First-principles data

Formula & Theory & Volume [Å³/atom] & experimental value \\
\hline
cubic perovskite MgTiO$_{3}$ & SevenNet-l3i5+D3(BJ) (machine-learned potential) & 11 & MgTiO3 (R-3): volume 10.25 Å³/atom (diffraction) \\